Ta2WGeSi5 [C2] by r2SCAN -> volume per atom 14.3 Å^3/atom
MgGeO3 [R32] by rigid-ion Morse (force field) -> volume per atom 9.8 Å^3/atom [measured: MgGeO3 (C2/c): volume 10.88 Å³/atom (293 K, diffraction)]
SiP [P-3m1], (0001) plane strained biaxially by -0.5% by r²SCAN+D3(BJ) -> volume per atom 20.3 Å^3/atom [measured: unstrained SiP (Cmc21): volume 20.64 Å³/atom (293 K, diffraction)]
Sr6Al4As5P3 [P1] by r2SCAN -> volume per atom 26.2 Å^3/atom